Calculated properties

PBEsol predicts that TiRhAg2Al8 intermetallic [P422, No. 89] (constrained to the TiRhCu2Al8 lattice) has a mean density of states in a window of roughly ±0.4 eV centred on EF of 0.464 states/eV per atom.

HSE06 gives Y2CuAgSn [Amm2] (at 4 GPa) a lowest zone-centre optic mode frequency (negative when imaginary) of 76.78 1/cm.

MS1 predicts that ordered Mg0.5Zn0.5S [I-42d, No. 122] has a volume of 21.3 Å3/atom.

PET-OMat-S (machine-learned potential) predicts that Pt7Pd [Fm-3m] has a volume of 15.6 Å3/atom.

PBEsol gives the rubidium silver gold telluride Rb2AgAuTe2 [P-6m2, No. 187] (constrained to the K2AgAuTe2 lattice) a lowest zone-centre optic mode frequency (negative when imaginary) of 39.55 1/cm.

r2SCAN gives Ca3SiO [Imma, No. 74] ([010] axis strained uniaxially by -2.4%) (remark: without LO-TO splitting) a highest Γ-point phonon frequency of 438 1/cm.

r2SCAN predicts that Mg3ZnSe4 [I-42m] has a ΔHf of -1.30 eV per atom.

LDA predicts that Zr2CrFe3 [R-3m] (remark: not the ground state; doubtful: it relaxed to a cell whose proportions differ from the given one's by over 8%) has a ΔHf of -0.31 eV per atom.

MACE-MPA-0+D3(BJ) (machine-learned potential) predicts that ordered Cd0.75Zn0.25S0.75Te0.25 [Pm, No. 6] ((010)-plane biaxial strain: -0.5%) has a volume of 25.8 Å3/atom.

r2SCAN predicts that the nickel gallium germanide Ni9GaGe2 [P-3m1, No. 164] has a net magnetization of 0.12 Bohr magnetons per atom.

rVV10 predicts that 2H-TaS2 ([11-20] axis strained uniaxially by -1.5%) (remark: without LO-TO splitting) has a highest Γ-point phonon frequency of 385 1/cm. When unstrained TaS2 (2H, P63/mmc) is measured, the highest zone-centre phonon is 400 cm⁻¹ (Raman spectroscopy).

HSE06 gives In4NP2Bi [P3m1] a lowest zone-centre optic mode frequency (negative when imaginary) of 24.36 1/cm.

PBEsol predicts that PtAg5 intermetallic [Cmmm, No. 65] has an incompressibility of 141 GPa.

PBEsol gives antifluorite Li2O (uniaxial ε_[111] = +4.5%, ε⊥ = 0) an avg. NN distance rNN of 1.995 Å, a minimum first-shell coordination distance d_min of O of 1.995 Å and a longest O–X distance (X = first-shell neighbor) of 2.078 Å.

TASK gives the strontium yttrium oxide SrY2O4 [Cmcm, No. 63] a computed minimum direct energy gap of 4.697 eV. As measured, SrY2O4 (Pnma) has a band gap of 6.1 eV (vacuum-ultraviolet reflectance).

HISS+SOC gives the lanthanum zinc phosphide LaZn5P [P4/mmm, No. 123] (constrained to the LaPd5P lattice) a mean density of states in a window of roughly ±0.2 eV centred on EF of 0.366 states/eV per atom.